Simulation summary

rVV10 predicts that Pb2BaI6 [R-3m, no. 166] has a volume of 45.2 Å³/atom.

r2SCAN meta-GGA gives Cu5Si [P-62m, no. 189] a volume of 11.5 Å³/atom.

AM05 predicts that V2WTaC4 [P3m1, no. 156] (remark: doubtful: it includes the strain energy of another functional's geometry) has a ΔE_f of -0.15 eV/atom.

r2SCAN meta-GGA gives AgPt5Si [P4/mmm, no. 123] a ΔE_f of -0.32 eV/atom.

optB88-vdW gives AuSrSF [P4/nmm, no. 129] a ΔE_f of -2.10 eV/atom.

Experimentally, unstrained GdVO4 (I41/amd) has a volume of 13.86 Å³/atom (293 K, diffraction). MACE-MPA-0+D3(BJ) (machine-learned potential) gives GdVO4 [P4/nbm] (-3% uniaxial strain along [110]) a volume of 12.1 Å³/atom.

HISS gives Sc2CSb [P6_3/mmc, no. 194] an electronic DOS in a window of about ±0.2 eV centered on the Fermi energy of 0.223 states/eV per atom.

DFT-LDA predicts that NbMn4Mg [F-43m] (remark: doubtful) has a ΔE_f of -0.05 eV/atom.

DFT-LDA predicts that TaZr3N [Pm-3m, no. 221] has a calculated energy gap of 0.00 eV.

r2SCAN+SOC gives SnZnInLa [Pmmm, no. 47] (remark: doubtful) a mean Fermi speed of 6.442 10⁵ m/s.

As measured, unstrained SiO2 (C2/c) has a volume of 12.67 Å³/atom (298 K, diffraction). HSE06 hybrid DFT gives moganite (SiO2) (-1.5% isotropic strain within the (100) plane) a volume of 13.1 Å³/atom.

optB88-vdW gives BaCa2LaIr [P4/mmm] an electronic DOS in a window of about ±0.2 eV centered on the Fermi energy of 0.812 states/eV per atom.

DFT (PBEsol) predicts that Li2CsTeBr [I4mm, no. 107] has a m_e* of 0.34 m0.

r2SCAN meta-GGA predicts that KCaAs [P4/nmm] (remark: without LO-TO splitting) has a highest-frequency Γ mode without LO–TO splitting of 230 cm-1.

DFT (PBEsol) gives Al3AsSb2 [P3m1] a polycrystalline transverse sound velocity of 2.781 km/s and a θ_D^el of 307.1 K.

r2SCAN meta-GGA gives Ta2CrFe [P4/mmm] a volume of 14.5 Å³/atom.